{"formula": "monoclinic Ni(C2H8N2)(C2O4)", "sg": "C2/m", "xc": "r2SCAN+rVV10", "in-plane m_e* [m0]": 2.1, "electron density-of-states effective mass [m0]": 1.8, "CB effective density of states at 300 K [cm⁻³]": 6.2e+19, "energy separation to the next conduction band of the same spin [eV]": 0.26, "valence-band hole effective mass [m0]": 7.7, "m_h* (∥ layers) [m0]": 9.1}
{"formula": "tetragonal yttrium rhodium boride (Y3Rh5B2)", "sg": "P4/mbm", "xc": "DFT (r2SCAN)", "average volume of yttrium atoms by Bader partitioning [Å3]": 13.9, "average volume of rhodium atoms by Bader partitioning [Å3]": 19.5, "average volume of boron atoms by Bader partitioning [Å3]": 8.3}
{"formula": "HfZr5In2", "sg": "Pbam", "xc": "DFT (r2SCAN)", "mean imaginary part of the interband dielectric function from 800 to 2500 nm": 50}
{"formula": "monoclinic cesium lithium thallium chloride (CsLi2TlCl6)", "sg": "Cm", "xc": "r2SCAN+rVV10", "volume per atom [Å³ per atom]": 28.2}
{"formula": "Ba7AgGa5Se15", "sg": "P31c", "xc": "r2SCAN+rVV10", "VB1–VB2 splitting [eV]": 0.00}
{"formula": "Cs3Y3NpSe8", "sg": "R-3m", "xc": "r2SCAN+rVV10 shifted to the HSE06 gap", "ordinary refractive index at 589 nm": 2.44, "c-axis refractive index at 589 nm": 2.24}
{"formula": "hexagonal intermetallic La2Mg6In3", "sg": "P-62m", "xc": "DFT (r2SCAN)", "bulk modulus K [GPa]": 44}
{"formula": "tetragonal strontium calcium silicide (SrCaSi)", "sg": "P4/nmm", "xc": "DFT (r2SCAN)", "volume per atom [Å³ per atom]": 33.6, "measured": "SrCaSi (Pnma): volume = 30.63 Å³/atom (diffraction)"}
{"formula": "Ta4W3Mn", "sg": "P4/mmm", "xc": "DFT (r2SCAN)", "R at λ = 450 nm [%]": 52, "R at λ = 550 nm [%]": 51, "R at λ = 633 nm [%]": 54, "R at λ = 650 nm [%]": 55}
{"formula": "Li4CrAsO6", "sg": "C2", "xc": "r2SCAN+U shifted to the HSE06 gap", "n_∞": 1.87, "ε_∞": 3.50, "index of refraction at 589 nm": 1.90, "birefringence in the long-wavelength limit": 0.080, "birefringence (λ = 589 nm)": 0.088, "Abbe number": 44}
{"formula": "Sr4CaTe5", "sg": "I4/mmm", "xc": "r2SCAN+SOC", "valence-band spin-splitting energy [meV]": 0.00, "valence-band spin-splitting strength α_v [eV Å]": 0.00, "spin splitting of the conduction band [meV]": 0.00, "coefficient α of the linear-in-k spin splitting in the conduction band [eV Å]": 0.00}
{"formula": "orthorhombic InBF4", "sg": "Pnma", "xc": "hybrid DFT (HSE06)", "calculated energy band gap [eV]": 5.36}